Simulation summary

Crystal & Space group & System & Functional & Result & experimental value \\
\hline
Tl2UTcO6 & Fm-3m & - & r2SCAN meta-GGA & magnetic energy difference ΔE = E_other − E_FM (lowest-energy other order) -52 meV per magnetic atom & - \\
BaPbZr2O6 & P4/mmm, tetragonal & - & r2SCAN meta-GGA & cell volume per atom 14.6 A^3/atom & - \\
SbBO3 & Pc, monoclinic & - & rev-vdW-DF2 & net magnetization 0.00 μB per atom & - \\
NaLi2AgO2 & Ibam, orthorhombic & - & r2SCAN meta-GGA & cell volume per atom 11.5 A^3/atom & - \\
KFeBr4 & I41/a, tetragonal & - & r2SCAN+rVV10 & largest atom-resolved magnetic moment 3.79 μB; magnetization 0.00 T; magnetic energy difference ΔE = E_other − E_FM (lowest-energy other order) -6 meV per magnetic atom & - \\
Cs2S & Fm-3m & - & HSE06 hybrid DFT & computed band gap 2.86 eV & - \\
Al2GeVO6 & R-3, rhombohedral & - & r2SCAN meta-GGA & computed band gap 1.12 eV & - \\
BaAg2As4 & I4/mmm, tetragonal & - & HSEsol & density 6.09 g cm⁻³; energy above the convex hull of competing phases 160 meV per atom & - \\
As2Se3 & R-3m & - & r2SCAN+rVV10 & cell volume per atom 23.1 A^3/atom & As2Se3 (P21/c): volume 25.62 Å³/atom (diffraction) \\
magnesium metavanadate & C2/m, monoclinic & - & DFT (PBE) & density 2.71 g cm⁻³; energy above the convex hull of competing phases -12 meV per atom; cohesive energy (E_coh) 5.92 eV per atom & - \\
Rb2HfOF4 & C2/m & - & r2SCAN meta-GGA & r2SCAN high-frequency relative permittivity 2.39 & - \\
IrMoO4 & P-421m, tetragonal & - & DFT (PBE) & net magnetization 0.00 μB per atom & - \\
lead sulphite & R3m, rhombohedral & - & HSE06 hybrid DFT & computed direct gap E_g^dir 3.89 eV & - \\
YBi2O4Cl & P4/mmm & - & HSE06 hybrid DFT & cell volume per atom 16.7 A^3/atom & volume 16.46 Å³/atom (diffraction) \\
VSb & Cmcm & - & r2SCAN meta-GGA & largest atom-resolved magnetic moment 2.20 μB; magnetization 0.00 T; magnitude of the spin polarisation of the Fermi-level density of states 0.0 %; magnetic energy difference ΔE = E_other − E_FM (lowest-energy other order) -189 meV per magnetic atom & - \\
ScZr2Sb & P42/mmc, tetragonal & (101) facet & r2SCAN meta-GGA & E_surf 1.23 J/m² & - \\